DFT results

With r2SCAN, we obtain for Cs₂SnO₃ (Cmc2₁, orthorhombic) a calculated E_g (direct) of 2.83 eV.
With r2SCAN, we obtain for ScZrCdB₃ (P-3m1, trigonal) a mean surface energy of the equilibrium morphology of 1.39 J/m^2, a largest {hkl} Wulff area fraction of 54 %, a flatness of the Wulff construction of 2.67, a Wulff shape elongation of 1, an equilibrium crystal shape (ECS) sphericity Ψ of 0.79 and a formation energy of a 5 nm nanoparticle of -0.622 eV atom⁻¹.
Calculations on MgPt3 (R-3m) with r2SCAN+rVV10 yield an enthalpy of formation of -0.38 eV atom⁻¹. In the lab, MgPt3 (Pm-3m) shows a formation enthalpy of -178 kJ/mol (powder, 298 K, solution calorimetry in tin).
With r2SCAN, we obtain for the (101) surface of marcasite-type RuP2 (Pnnm) (remark: on (101), next to P and Ru) an E_FS(H₂ dissociation, adjacent fragments, r²SCAN) of -0.88 eV.
With r2SCAN, we obtain for CsSc3Ru2Sn (P4/nmm) a compression modulus of 33 GPa.
With r2SCAN, we obtain for the (001) surface plane of W₂OsGa (P4/nmm, tetragonal) a surface energy σ of 1.48 J/m^2.
With r2SCAN, we obtain for marcasite-type CuSe₂ an enthalpy of formation of -0.14 eV atom⁻¹. Experiment gives it a formation enthalpy of -43.1 kJ/mol (at 298 K, by calorimetry).
Calculations on Ac₄FeAl₃O₁₂ (Im-3m, cubic) with r2SCAN+U yield a crystallographic density D_x of 8.70 g/cc and an energy relative to the most stable decomposition products of 8 meV atom⁻¹.
With r2SCAN, we obtain for the (01-13) surface plane of Ba₄Cu₃Te₃ (P-3m1, trigonal) a surface energy σ of 0.41 J/m^2.
Calculations on a H interstitial defect (Hᵢ) in In₂Ga₇AlAs₁₀ (P1, triclinic) with r2SCAN+rVV10, against HSE06's band edges yield a depth of the donor charge transition level from the CBM of 0.73 eV, an acceptor ionization energy ΔE_A from the valence band edge of 0.59 eV, a deepest defect level measured from the nearest band edge of 0.59 eV and a ΔE_form(H_i, q = +1) at the VBM of 1.44 eV.
Calculations on the (100) surface of Li3CaYSiN4 (C2/m) with r2SCAN yield a surface energy σ of 1.14 J/m^2.
Calculations on LiThB₄C₄ (P4/mnc, tetragonal) with r2SCAN yield a crystallographic density D_x of 5.23 g/cc, an energy relative to the most stable decomposition products of 118 meV atom⁻¹, a cohesive energy of 6.57 eV atom⁻¹ and a DOS at E_F of 0.11 per eV per atom.